Computed values

crystal & space group & system & theory & remark & result & expt. \\
\hline
ordered Ge₀.₉Si₀.₁ & I4̄m2, no. 119 & - & PET-OMAD-S (machine-learned potential) & - & elastic stiffness coefficient c44 51.25 GPa & - \\
HfO2 & Pca21 & +1.2% biaxial strain in the (001) plane & DFT (PBEsol) & - & hole effective mass m_h* harmonically averaged over directions 1.843 mₑ; average in-plane normal stress (+ tensile, − compressive) 5.575 GPa & - \\
VSSe & P6̄m2, no. 187 & -2% biaxial strain in the (0001) plane & DFT-LDA & - & DOS near E_F (about ±0.2 eV) 0.953 states/eV per atom; spin polarisation near the Fermi level -5.30 %; largest local magnetic moment (spin contribution) 0.271 μ_B & - \\
YScAlN₃ & Imm2, no. 44 & - & optB88-vdW & doubtful & conduction-band effective mass 0.31 mₑ & - \\
RbYOTe & Pmm2, no. 25 & -1.5% biaxial strain in the (001) plane & PET-OMat-S+D3(BJ) (machine-learned potential) & - & total energy per atom referenced to zero strain 2.382 meV/atom; average in-plane normal stress (+ tensile, − compressive) -0.782 GPa & - \\
MoS₂ & - & 2D form, +0.8% uniaxial strain in its plane, at right angles to a shortest lattice vector & HSE06@PBE & - & computed electronic band gap 2.35 eV & - \\
SnPt₂S₆ & P3̄m1, no. 164 & - & HSE06 hybrid DFT & - & computed electronic band gap 0.84 eV & - \\
TaSi₅C₅Sn & P3, no. 143 & -1.5% uniaxial strain along [11-20] & DFT (PBEsol) & - & DOS near E_F (about ±0.4 eV) 0.233 states/eV per atom & - \\
NbC & P6₃mc, no. 186 & - & PET-OMat-S (machine-learned potential) & - & formation energy per atom -0.03 eV per atom & NbC (Fm-3m): formation enthalpy -33.2 kcal/mol (298 K) \\
SrAl₂Si₂ & P3̄m1, no. 164 & at 3 GPa & TPSS & - & computed electronic band gap 0.00 eV & - \\
MnFeTe2 & - & sheet, -2% uniaxial strain in its plane, at right angles to a shortest lattice vector & DFT (PBE) & - & net magnetization 0.94 Bohr magnetons per atom & - \\
BiAlO₃ & R3m, no. 160 & - & DFT (PBEsol) & - & hole effective mass m_h* harmonically averaged over directions 2.168 mₑ & - \\
cubic VO & - & -1.5% biaxial strain in the (110) plane & MACE-MPA-0 (machine-learned potential) & - & V/N 10.8 Å³ per atom & unstrained VO (Fm-3m): volume 8.57 Å³/atom (diffraction) \\
HfPtS₄ & P2/m, no. 10 & -0.8% uniaxial strain along [001] & PBE+D3(BJ) & - & unit-cell parameter a 5.637 Å; unit-cell parameter b 3.600 Å; unit-cell parameter c 5.836 Å; volumetric mass density 7.043 g/cc; mean NN distance 2.445 Å; minimum first-shell distance around Pt 2.419 Å & - \\
SrTiO₂Se & Pmm2, no. 25 & at 7.5 GPa & HSE06 hybrid DFT & - & computed lowest direct bandgap 2.234 eV & - \\
zinc-blende Si₀.₅Ge₀.₅ & - & - & GFN1-xTB (tight binding) & - & modulus of rigidity (Hill average) 38.79 GPa; Hill-averaged Young's modulus 99.49 GPa; total-energy difference E − E_Pmm2 6.71 meV/atom & - \\
SiGe11 & P3m1 & +1.5% uniaxial strain along [11-20], other dimensions held & Tersoff (force field) & - & total energy per atom referenced to zero strain 2.446 meV/atom; σ_uniaxial (tensile > 0) 2.314 GPa & - \\
WN2 & Fd-3m & +4.5% uniaxial strain along [001], other dimensions held & DFT (PBEsol) & doubtful & hole effective mass m_h* harmonically averaged over directions 0.192 mₑ & - \\
In₃GaSe₂S₂ & P3m1, no. 156 & - & PET-OMat-S+D3(BJ) (machine-learned potential) & - & elastic stiffness coefficient c44 9.43 GPa; Poisson's ratio (Hill) 0.268 & - \\
HfTiSnSiO₈ & I4̄m2, no. 119 & - & r2SCAN meta-GGA & - & hole effective mass m_h* harmonically averaged over directions 1.509 mₑ & - \\
ordered Sn₁.₅Si₁.₅P₄ & P6̄, no. 174 & at 1 GPa & DFT (PBEsol) & - & V/N 24.2 Å³ per atom & - \\
Ge3Si & C2/m & - & GFN1-xTB (tight binding) & without LO-TO splitting & highest phonon wavenumber at q = 0 (without LO–TO splitting) 421 1/cm & - \\
PtSSe & - & 2D form, +3% biaxial strain in its plane & PET-OMat-S (machine-learned potential) & - & total energy per atom referenced to zero strain 18.58 meV/atom; mean normal membrane stress (tension positive) 2.437 N/m & - \\
MgAl₂SnO₆ & P3̄m1, no. 164 & - & PBE+D3(BJ) & doubtful: the gap is so narrow that the bands may be crossed or inverted & computed lowest direct bandgap 0.074 eV & - \\
cuprite Cu₂O & - & +2.4% biaxial strain in the (110) plane & DFT-LDA & without LO-TO splitting & highest phonon wavenumber at q = 0 (without LO–TO splitting) 699 1/cm & unstrained Cu2O (cuprite, Pn-3m): highest zone-centre phonon 605 cm⁻¹ (single crystal, infrared reflectance with Kramers-Kronig transformation) \\
orthorhombic V₂O₅ & Pmmn, no. 59 & at 2 GPa & PET-OMat-S+D3(BJ) (machine-learned potential) & - & V/N 12.5 Å³ per atom & V2O5 (Pmmn) at ambient pressure: volume 12.91 Å³/atom (diffraction) \\
TiSi₆C₇ & R3m, no. 160 & -0.75% uniaxial strain along [0001] & rSCAN & - & conduction-band effective mass 0.95 mₑ & - \\
Ti₃PdSi₄ & Pm, no. 6 & - & SCAN & - & DOS near E_F (about ±0.2 eV) 0.597 states/eV per atom & - \\
Ni3Au & R-3m & +1.5% shear strain between [1-100] and [11-20] & DFT (PBEsol) & - & DOS near E_F (about ±0.2 eV) 1.503 states/eV per atom; mean Fermi speed 2.309 10⁵ m/s; spin polarisation near the Fermi level -75.39 %; largest local magnetic moment (spin contribution) 0.665 μ_B; total energy per atom referenced to zero strain 0.646 meV/atom; shear stress 1.118 GPa & - \\
TaN & Fm3̄m, no. 225 & on the lattice of ZrN & DFT (PBEsol) & - & Poisson's ratio (Hill) 0.331; v_L (polycrystal) 4.725 km s⁻¹; aggregate shear-wave velocity V_S 2.377 km s⁻¹; Debye characteristic temperature from elastic data 348.4 K & - \\
spinel Y2CdS4 & Fd-3m & at 0.5 GPa & r2SCAN meta-GGA & without LO-TO splitting & highest phonon wavenumber at q = 0 (without LO–TO splitting) 339 1/cm & - \\
TiRu2Al & P4/mmm & - & DFT (PBEsol) & - & V/N 13.8 Å³ per atom & - \\